Computed values

| Formula | Space group | Case | Method | Remark | Result | expt. |
|---|---|---|---|---|---|---|
| Ba$_{2}$Hf$_{2}$Se$_{3}$Te$_{3}$ | P$\bar{6}$m2 | external pressure of 2 GPa | DFT-PBEsol | - | electronic DOS in a window of about ±0.2 eV centered on the Fermi energy 0.306 states/eV per atom | - |
| HgZn3S2Se2 | P3m1 | - | DFT (LDA) | - | m$_{h}$* (harmonic average over directions) 0.225 mₑ; modulus of rigidity (Hill average) 27.11 GPa; Hill Young's modulus E$_{H}$ 72.31 GPa; c$_{11}$ 107.4 GPa; c$_{12}$ 55.82 GPa | - |
| CsPbFBr$_{2}$ | P4/mmm | [110] axis strained uniaxially by -2.25% | MACE-MPA-0+D3(BJ) (machine-learned potential) | - | E$_{strain}$ 0.934 meV/atom; stress along the uniaxial loading direction (positive for tension) -0.369 GPa | - |
| Ti$_{2}$HfCN$_{2}$ | P3m1 | - | PET-OMAD-S (machine-learned potential) | - | modulus of rigidity (Hill average) 168.8 GPa; Hill Young's modulus E$_{H}$ 413.0 GPa; c$_{11}$ 464.6 GPa; c$_{12}$ 125.4 GPa; c$_{13}$ 157.1 GPa; c$_{33}$ 430.6 GPa | - |
| cubic LaAlO3 | Pm-3m | +0.8% biaxial strain in the (001) plane | r2SCAN+D4 | - | calculated lowest direct band-gap energy E$_{dir}$ 4.029 eV | unstrained LaAlO3 (R-3c): band gap = 5.6 eV (single crystal, optical measurement) |
| CdZnSeTe | Pmm2 | -2.4% biaxial strain in the (100) plane | DFT-PBE | without LO-TO splitting | highest optical phonon frequency at Γ 184 cm-1 | - |
| Na$_{2}$Mn$_{2}$AsSb | P4mm | - | DFT-PBEsol | - | total magnetic moment per atom 0.00 μB/atom | - |
| MgZnSe2 | P3m1 | - | DFT (LDA) | doubtful: it includes the strain energy of another functional's geometry | ΔH$_{f}$ -0.90 eV per atom | - |
| ordered Mo$_{0.25}$W$_{0.75}$S$_{2}$ | Imm2 | -3% biaxial strain parallel to (010) | PBE+D3(BJ) | - | V/N 16.5 Å³ per atom | - |
| Cs$_{3}$ZnBr$_{5}$ | I4/mcm | - | DFT (LDA) | - | CBM effective mass 0.34 mₑ | - |
| MgGeN$_{2}$ | P2$_{1}$/c | +2% biaxial strain parallel to (010) | PET-OMAD-S (machine-learned potential) | - | E$_{strain}$ 6.022 meV/atom; ⟨σ$_{∥}$⟩ (tension positive) 3.970 GPa | - |
| BiMn$_{2}$AsO$_{6}$ | R3 | - | DFT-PBE | - | V/N 13.1 Å³ per atom | - |
| Na$_{2}$TaNbO$_{6}$ | P4/mmm | - | DFT-r2SCAN | - | V/N 12.3 Å³ per atom | - |
| HfZr3Nb2N6 | P3m1 | - | DFT-r2SCAN | - | electronic DOS in a window of about ±0.4 eV centered on the Fermi energy 0.372 states/eV per atom | - |
| In$_{2}$PO$_{5}$ | P$\bar{1}$ | -1.5% equibiaxial strain in (001), other strain components zero | DFT-PBEsol | - | CBM effective mass 0.64 mₑ | - |
| TiSiC2 | R3m | - | LDA (VWN) | - | calculated lowest direct band-gap energy E$_{dir}$ 1.323 eV | - |